Simulation summary

Compound & Space group & System & Theory & Remark & Result & lab value \\
\hline
Al4GeSiAs4 & R3m & temperature: 300 & DFT-r2SCAN & - & lattice thermal conductivity κL in the c direction at room temperature from the phonon BTE with the r2SCAN functional 70.77 W/mK & - \\
orthorhombic diarsenic triselenide (As₂Se₃) & Pnma & carriers: electrons & HSE06 with spin-orbit coupling where it matters, at 300 K & - & density of states effective mass for electrons mde with the HSE06 hybrid functional 1.41 m_e & - \\
(310) tetragonal ordered Mg₀.₂Cd₀.₈S surface & I4̄ & - & r2SCAN+rVV10 & - & γ_surf 0.8 J/m² & - \\
cubic Th₃Sb₄ (thorium antimonide) & I4̄3d & temperature: 600, bands: hse06, carriers: electrons, doping: 19 & phonons at Γ and the response to a field (r2SCAN) & - & zero-frequency dielectric constant ε(0) given to AMSET 36.5; effective polar optical phonon energy 19 meV & - \\
α-germanium(II) telluride & - & - & r2SCAN+rVV10 & - & modulus of rigidity 29 GPa; Young's modulus 68 GPa & shear modulus 23.4 GPa (ultrasonic pulse-echo time of flight), Young's modulus 50.9 GPa (resonant ultrasound spectroscopy at room temperature) \\
tetragonal MgAlSiBAs₄ & I4̄ & - & DFT-r2SCAN & - & bulk elastic modulus 82 GPa & - \\
triclinic CuCdBe₂AlTe₅ & P1 & - & r2SCAN+rVV10 & - & enthalpy of formation -0.4 eV per atom & - \\
monoclinic Ta₂W₃Si₁₀ (tantalum tungsten silicide) & C2/m & (201) face & DFT-r2SCAN & - & γ_surf 2.4 J/m² & - \\
trigonal Pd₃CuZn₅ intermetallic & P3̄1m & - & DFT-r2SCAN & - & mass density 9.57 g/cm3; formation energy with respect to competing phases 38 meV per atom; atomisation energy per atom 3.02 eV per atom; density of states at the Fermi level 0.32 per eV per atom & - \\
Li2CaO2 & P-3m1 & - & DFT-r2SCAN & - & ε_elec from r2SCAN 3.13 & - \\
trigonal In₉S₁₀ (indium sulfide) & P3̄m1 & - & DFT-r2SCAN & - & enthalpy of formation -0.7 eV per atom & - \\
orthorhombic TlSbS₄ & Pcca & - & DFT-HSE06 & - & calculated E_gap 0.5 eV & - \\
orthorhombic ScBeB₂ (scandium beryllium boride) & Cmcm & - & DFT-r2SCAN & - & net magnetization 0.0 Bohr magnetons per atom & - \\
monoclinic ScAl₃O₆ (scandium aluminum oxide) & C2/m & - & r2SCAN, quasi-harmonic to first order & - & αV/3 at room temperature (r2SCAN) 2.4 ppm/K; mean αL (r²SCAN, 300–1000 K) 4.0 ppm/K; r2SCAN Grüneisen parameter γ at room temperature 0.38; αV BT (300 K, r²SCAN) 0.70 MPa/K & - \\
orthorhombic RuGaAl intermetallic & Fdd2 & (111) face & DFT-r2SCAN & may be polar & γ_surf 2.0 J/m² & - \\
Al2TeS4 & I4/m & temperature: 300 & HSE06+D3 & - & κL along c at room temperature (HSE06, phonon BTE) 9.06 W/mK & - \\
orthorhombic mercury(II) sulfide (HgS) & Pnma & temperature: 900, carriers: electrons, doping: 19 & phonons at Γ and the response to a field (r2SCAN+rVV10) & - & zero-frequency dielectric constant ε(0) given to AMSET 23.3; effective polar optical phonon energy 19 meV & - \\
hexagonal V₃MoN₄ (vanadium molybdenum nitride) & P6̄m2 & (303̄1) face & DFT-r2SCAN & - & γ_surf 2.9 J/m² & - \\
monoclinic Sc₂Ti₂N₃ (scandium titanium nitride) & C2/m & - & r2SCAN, for the best-conducting or the mean polarisation & above a zero of ε1 at 1.63 eV that is too damped to count & lowest plasmon energy (best-conducting or mean polarization) 13.57 eV & - \\
FeSi-type osmium monosilicide & P2₁3 & - & DFT-r2SCAN & - & cell volume per atom 13 Å³ per atom & volume 13.22 Å³/atom (diffraction) \\
hexagonal Ru₂Os₄Ir intermetallic & P6₃/mmc & - & r2SCAN, with independent particles & - & thin-film extinction coefficient (k) at λ = 365 nm 4.52; film n at 365 nm 3.29 & - \\
orthorhombic MnFeNi₂B₃ (manganese iron nickel boride) & Pnma & - & DFT-r2SCAN & - & enthalpy of formation -0.3 eV per atom & - \\
NaLiMnBi3 & P4/nmm & - & r2SCAN+rVV10 & - & net magnetization 0.0 Bohr magnetons per atom & - \\
trigonal Mo₂SiSe₂S₄ & P3̄m1 & - & optB86b-vdW & - & cell volume per atom 19 Å³ per atom & - \\